{"formula": "NaCuC2(110) slab", "sg": "P4/mmm, No. 123", "case": "t_film = 10.5 Å", "xc": "HISS", "calculated energy gap [eV]": 2.91}
{"formula": "CdNiF4(010) slab", "sg": "Cmmm, No. 65", "case": "t_film = 10.4 Å", "xc": "LDA+U", "calculated energy gap [eV]": 2.20}
{"formula": "KAgC2(110) slab", "sg": "P4/mmm, No. 123", "case": "t_film = 14.9 Å", "xc": "WC", "calculated energy gap [eV]": 2.44}
{"formula": "NbPtGe(11-20) slab", "sg": "P-6m2, No. 187", "case": "t_film = 6.5 Å", "experiment": "bulk NbPtGe (Pnma): band gap 0 eV (metallic, no gap)", "xc": "HSE06", "calculated energy gap [eV]": 0.00}
{"formula": "LiCNS", "sg": "Pnma", "case": "(010) surface, 7.3 Å film", "xc": "HSE06", "remark": "doubtful: the cells may differ in a second way, such as a distortion that only some of them made, so their differences needn't come from the stated change", "calculated energy gap [eV]": 5.49}
{"formula": "CsAsH(010) slab", "sg": "C2/m, No. 12", "case": "t_film = 8.5 Å", "xc": "HSEsol", "calculated energy gap [eV]": 0.57}
{"formula": "CaInN(100) slab", "sg": "P4/nmm, No. 129", "case": "t_film = 10.9 Å", "xc": "r2SCAN+D3(BJ)", "calculated energy gap [eV]": 0.00}
{"formula": "ordered Sc2Hf0.5Ti0.5O5", "sg": "Amm2, No. 38", "xc": "PBEsol+U", "calculated energy gap [eV]": 3.49}
{"formula": "Ta3O7F(010) slab", "sg": "Cmmm, No. 65", "case": "t_film = 10.7 Å", "xc": "EV93", "calculated energy gap [eV]": 2.63}
{"formula": "MgTi4N5", "sg": "Immm", "xc": "HSE06", "calculated energy gap [eV]": 0.00}
{"formula": "TaPtSe5", "sg": "Cmcm, No. 63", "case": "sheet, 1-layer-thick film", "xc": "r2SCAN+D3(BJ)", "calculated energy gap [eV]": 0.00}
{"formula": "CoAu5", "case": "(101) film, about 11 Å thick ({331} on the underlying cubic axes), with Zn for the outermost Au", "xc": "HSE06", "calculated energy gap [eV]": 0.00}